{"compound": "Cu2MnIn", "space_group": "Fm-3m", "method": "r2SCAN", "E_f [eV/atom]": -0.06}
{"compound": "PbTeS3", "space_group": "Pnma", "method": "r2SCAN+rVV10", "E_f [eV/atom]": -0.26}
{"compound": "C8H18N2NiO6", "space_group": "P2_1", "method": "r2SCAN+rVV10", "E_f [eV/atom]": -0.55}
{"compound": "LaPdSi2", "space_group": "Cmcm", "method": "r2SCAN", "E_f [eV/atom]": -0.90}
{"compound": "Zr4V2Zn3C3", "space_group": "C2/c", "method": "r2SCAN", "E_f [eV/atom]": -0.57}
{"compound": "Rb3Sc3CrSe8", "space_group": "R-3m", "method": "r2SCAN+rVV10", "E_f [eV/atom]": -1.59}
{"compound": "C12H13CsO9", "space_group": "P-1", "method": "r2SCAN+rVV10", "E_f [eV/atom]": -0.68}
{"compound": "Pd2AlBi", "space_group": "P4/mmm", "method": "r2SCAN", "E_f [eV/atom]": -0.50}
{"compound": "SrLaB12", "space_group": "Fm-3m", "method": "r2SCAN", "E_f [eV/atom]": -0.58}
{"compound": "Hf4O", "space_group": "Fdd2", "method": "r2SCAN", "E_f [eV/atom]": -1.17}
{"compound": "RhF3", "space_group": "Fd-3m", "method": "r2SCAN", "E_f [eV/atom]": -1.78, "measured": "RhF3 (R-3c): formation enthalpy = -143.6 kcal/mol (298 K)"}
{"compound": "SrCa2Cu9", "space_group": "R-3m", "method": "r2SCAN", "E_f [eV/atom]": -0.07}
{"compound": "La4ZnSe2S", "space_group": "P2/m", "method": "r2SCAN+rVV10", "E_f [eV/atom]": -1.78}
{"compound": "Ba6AsTe2Br3", "space_group": "C2/m", "method": "r2SCAN+rVV10", "E_f [eV/atom]": -1.98}
{"compound": "CrIrGa2", "space_group": "Fm-3m", "method": "r2SCAN", "E_f [eV/atom]": -0.34}
{"compound": "Na2Mn3Cl8", "space_group": "C2/m", "method": "r2SCAN+U", "E_f [eV/atom]": -1.77}
{"compound": "SrCa2AsN", "space_group": "P4/mmm", "method": "r2SCAN", "E_f [eV/atom]": -1.20}
{"compound": "Sc8C3NS3", "space_group": "R-3m", "method": "r2SCAN", "E_f [eV/atom]": -1.53}
{"compound": "Ba12Rh2Ag5", "space_group": "C2/m", "method": "r2SCAN", "E_f [eV/atom]": -0.20}
{"compound": "LiCrAmF6", "space_group": "P2_1/c", "method": "r2SCAN+U", "E_f [eV/atom]": -3.37}
{"compound": "Fr3KH4", "space_group": "Cmmm", "method": "r2SCAN+rVV10", "E_f [eV/atom]": -0.22}
{"compound": "HfTi2AlC", "space_group": "P4/mmm", "method": "r2SCAN", "E_f [eV/atom]": -0.62}
{"compound": "SrFeNb2N4", "space_group": "Cmcm", "method": "r2SCAN", "E_f [eV/atom]": -0.99}
{"compound": "CaYAuTe3", "space_group": "Pnma", "method": "r2SCAN+rVV10", "E_f [eV/atom]": -1.33}
{"compound": "PtCu2", "space_group": "I4_1/amd", "method": "r2SCAN", "E_f [eV/atom]": -0.16}
{"compound": "TaF5", "space_group": "C2/m", "method": "r2SCAN+rVV10", "E_f [eV/atom]": -3.49, "measured": "formation enthalpy = -1903 kJ/mol, or -3.288 eV per atom (at 298 K)"}
{"compound": "LuGa(BO3)2", "space_group": "R-3", "method": "r2SCAN", "E_f [eV/atom]": -2.83}
{"compound": "Mg2Zn15Al2", "space_group": "R-3m", "method": "r2SCAN", "E_f [eV/atom]": -0.01}
{"compound": "FrAg3S2", "space_group": "P-3m1", "method": "r2SCAN+rVV10", "E_f [eV/atom]": -0.47}
{"compound": "Ca5Sn3", "space_group": "I4/mcm", "method": "r2SCAN", "E_f [eV/atom]": -0.72}
{"compound": "Cd4SiSe6", "space_group": "Cc", "method": "r2SCAN+rVV10", "E_f [eV/atom]": -0.68}
{"compound": "Cs2InSn2Br7", "space_group": "I4/mmm", "method": "r2SCAN+rVV10", "E_f [eV/atom]": -1.18}